SrBi2O6 (P-31m), at 12 GPa | r²SCAN | volume per atom 14.1 Å^3/atom; vs measured: SrBi2O6 (P-31m) at ambient pressure: volume = 15.77 Å³/atom (diffraction)
AgCd2GaSe4 (I-42m) | BEEF-vdW | volume per atom 28.5 Å^3/atom
epsilon1-Cu3Ge (No. 59), ε_[001] = -0.5%, uniaxial | r2SCAN+D3(BJ)-ATM | volume per atom 12.2 Å^3/atom
ZnSrO2 (No. 166), +2.4% (0001) biaxial strain | SevenNet-0 (machine-learned potential) | volume per atom 20.4 Å^3/atom; vs measured: unstrained ZnSrO2 (Pnma): volume = 13.90 Å³/atom (diffraction)
ordered GaSe0.5S0.5 (No. 160) | rev-vdW-DF2 | volume per atom 23.2 Å^3/atom
In5P3AsSb (No. 8), +1.5% (001) biaxial strain | GFN1-xTB (tight binding) | volume per atom 28.5 Å^3/atom
Zn5NiV4O16 (C2/m) | HSE06 | volume per atom 11.1 Å^3/atom
Cu2Ti2Si2AsP (No. 99) | HISS+SOC | volume per atom 13.9 Å^3/atom